Calculated properties

| compound | symmetry | system | functional | remark | result | observed |
|---|---|---|---|---|---|---|
| Sr2B4SnPbS12 | P-1, triclinic | - | PBEsol+D3(BJ) | doubtful: it includes the strain energy of another functional's geometry | mixing enthalpy with respect to R-3 SrB2PbS6 and R-3 SrB2SnS6 -4.180 meV per atom | - |
| Hf3TaNb3C7 | Cm, monoclinic | neutral vacant C site (Va_C) (site 5 of 7), 42-atom cell, chemical potentials of the pure elements | r2SCAN | - | ΔE_f 0.79 eV | - |
| RbAlC2O6 | R-3 | Cd substituting for Al, 1 in 4 | HLE17 | - | net spin magnetic moment per cell 1 μ_B; maximum local spin moment 0.076 μ_B | - |
| CdHg2ZnS4 | P3m1, trigonal | - | HSE06 | - | a-axis lattice constant 4.087 Å; unit cell dimension c 13.45 Å; D_calc 6.036 g/cm^3; avg. NN distance r_NN 2.478 Å; minimum nearest-neighbour distance 2.347 Å | - |
| NbS | P-6m2, hexagonal | substitutional Fe impurity at the Nb site (Fe_Nb), 25% Fe-doped | HSE06 | - | density of states N(E) averaged over approximately E_F ± 0.4 eV 0.350 states/eV per atom; spin polarization near the Fermi level -16.73 %; net spin magnetic moment per cell 3.145 μ_B; maximum local spin moment 3.295 μ_B | - |
| Mg4Zn3 | P63/m, hexagonal | (0001) slab, 6.9 Å thick | r2SCAN+D3(BJ)-ATM | - | work function 3.93 eV | - |
| K2AgVSe4 | Fddd, orthorhombic | (100) slab, 4.4 Å thick | PBEsol | - | maximum local spin moment 2.278 μ_B | - |
| Ni2AgAl3 | P4/mmm, tetragonal | neutral Ni-on-Ag antisite defect (Ni_Ag), 24 atoms/cell | r2SCAN | - | density of states N(E) averaged over approximately E_F ± 0.4 eV 0.365 states/eV per atom | - |
| CaMg5Sc4 | P4/mmm, tetragonal | - | HSE06 | - | density of states N(E) averaged over approximately E_F ± 0.4 eV 0.746 states/eV per atom | - |
| VCd3Ga3 | R-3m, rhombohedral | - | r2SCAN | - | density of states N(E) averaged over approximately E_F ± 0.4 eV 0.388 states/eV per atom; Voigt–Reuss–Hill shear modulus 46.91 GPa; Young's modulus (Voigt–Reuss–Hill average) 119.1 GPa; elastic tensor component C11 174.6 GPa; elastic tensor component C12 58.86 GPa; elastic tensor component C13 42.66 GPa | - |
| YMnGe | - | (001) film, about 14 Å thick (on the ordered crystal's own axes) | PBEsol+DMFT | - | maximum PM-phase persistent d-shell moment 2.455 μ_B; maximum short-time (τ = 0) d-shell moment 2.930 μ_B | - |
| ZrAuCu | P-6m2 | (11-20) surface, 13.4 Å film | MACE-MPA-0 (machine-learned potential) | - | specific surface energy 1.54 J/m2 | - |
| In4As3Sb | P1 | neutral O interstitial, 32-atom cell | r2SCAN | - | largest displacement of a host atom 0.493 Å | - |
| beta1-Cu3Al | Fm-3m, cubic | substitutional Sb impurity at the Al site (Sb_Al), on 1 of 8 sublattice sites | HSE06 | - | substitution energy E_sub 1.07 eV | - |
| monoclinic WO3 | P21/c | Re substituting for W (site 1 of 2), 1 in 8 | PBEsol | - | a-axis lattice constant 7.537 Å; lattice parameter b 7.672 Å; unit cell dimension c 10.70 Å; mean distance between the dopant and its 6 nearest neighbours 1.874 Å; atomic volume change ΔΩ/Ω_0 0.244 % | - |
| Cd5ZnO6 | C2/m, monoclinic | - | HSE06 | - | computed largest E_g near the Fermi energy 1.043 eV; computed energy of the lowest unoccupied state relative to the highest occupied state 1.043 eV | Cd5ZnO6 (alloy, Fm-3m): optical gap 2.88 eV (film, optical absorption) |